{"compound": "Ti4CoPd11", "space_group": "Amm2", "method": "PBEsol", "volume [Å³ per atom]": 14.2}
{"compound": "Sb4As2Te3", "space_group": "P-3m1", "method": "r2SCAN+rVV10", "volume [Å³ per atom]": 29.4}
{"compound": "ordered CuI0.75Br0.25", "space_group": "I-42m, no. 121", "method": "r2SCAN", "volume [Å³ per atom]": 26.1}
{"compound": "YB", "space_group": "Cmcm, no. 63", "method": "r2SCAN", "volume [Å³ per atom]": 18.5}
{"compound": "KSbO3-type Ir3La3O11", "method": "r2SCAN", "volume [Å³ per atom]": 12.6, "observed": "volume 12.60 Å³/atom (diffraction)"}
{"compound": "CuZrSbO5", "space_group": "Cc", "method": "r2SCAN+rVV10", "volume [Å³ per atom]": 12.1}
{"compound": "SrHfS4", "space_group": "C2/m", "method": "r2SCAN+rVV10", "volume [Å³ per atom]": 22.6}
{"compound": "Cu2ZnMn(AsO4)2", "space_group": "P1", "method": "r2SCAN+U", "volume [Å³ per atom]": 13.7}
{"compound": "Mg2ZrB4O10", "space_group": "Pc", "method": "r2SCAN", "volume [Å³ per atom]": 8.3}
{"compound": "TiHfK2Te4", "space_group": "P2/m, no. 10", "system": "spin polarization neglected", "method": "r2SCAN", "volume [Å³ per atom]": 30.5}
{"compound": "Ga3LaO6", "space_group": "P63/mmc, no. 194", "method": "r2SCAN", "volume [Å³ per atom]": 15.2}
{"compound": "AgInSe2", "space_group": "Pna21", "method": "r2SCAN+rVV10", "volume [Å³ per atom]": 27.6, "observed": "AgInSe2 (I-42d): volume 27.27 Å³/atom (diffraction)"}
{"compound": "MoNi3O6", "space_group": "R3, no. 146", "method": "r2SCAN", "volume [Å³ per atom]": 10.1}
{"compound": "MoTaHfSe6", "space_group": "P-1, no. 2", "method": "r2SCAN+rVV10", "volume [Å³ per atom]": 23.0}
{"compound": "Al3Ga3Co7Mn", "space_group": "R3, no. 146", "method": "r2SCAN", "volume [Å³ per atom]": 11.6}
{"compound": "Al10Co3Fe7", "space_group": "P4/mmm, no. 123", "method": "r2SCAN", "volume [Å³ per atom]": 12.2}
{"compound": "YNbPd2Se5", "space_group": "P-1", "method": "r2SCAN+rVV10", "volume [Å³ per atom]": 22.4}
{"compound": "Ga6CdGeAs8", "space_group": "F-43m, no. 216", "method": "r2SCAN", "volume [Å³ per atom]": 23.6}
{"compound": "Cs12BaI14", "space_group": "R-3", "method": "r2SCAN", "volume [Å³ per atom]": 50.2}
{"compound": "GeW2O7", "space_group": "P21, no. 4", "method": "r2SCAN+U+rVV10", "volume [Å³ per atom]": 11.0}
{"compound": "V2Fe3CsO10", "space_group": "R3, no. 146", "method": "r2SCAN+U", "volume [Å³ per atom]": 15.6}
{"compound": "VZn3", "space_group": "P4/mmm", "method": "r2SCAN", "volume [Å³ per atom]": 13.9, "observed": "VZn3 (Pm-3m): volume 14.24 Å³/atom (diffraction)"}
{"compound": "Sn5C", "space_group": "R-3m, no. 166", "method": "r2SCAN", "volume [Å³ per atom]": 32.5}
{"compound": "PtSi3", "space_group": "P-3m1, no. 164", "method": "r2SCAN", "volume [Å³ per atom]": 17.6}
{"compound": "OsLaSi", "space_group": "P4/nmm, no. 129", "method": "r2SCAN+rVV10", "volume [Å³ per atom]": 21.4}
{"compound": "Al8Co2Mn", "space_group": "Cmmm, no. 65", "method": "r2SCAN", "volume [Å³ per atom]": 16.3}
{"compound": "FeYAsO6", "space_group": "P-1, no. 2", "method": "r2SCAN+U+rVV10", "volume [Å³ per atom]": 11.7}
{"compound": "Mn3MoNbP5", "space_group": "P63mc, no. 186", "method": "r2SCAN+rVV10", "volume [Å³ per atom]": 14.3}
{"compound": "Ti2HfO6", "space_group": "C2/m, no. 12", "method": "r2SCAN", "volume [Å³ per atom]": 11.5}
{"compound": "Mo2Cu2S5", "space_group": "P312, no. 149", "method": "r2SCAN+rVV10", "volume [Å³ per atom]": 17.1}
{"compound": "CaBa3GeN4", "space_group": "P1, no. 1", "method": "r2SCAN", "volume [Å³ per atom]": 21.0}
{"compound": "V4Si4O13", "space_group": "P-1, no. 2", "method": "r2SCAN+U", "volume [Å³ per atom]": 11.2}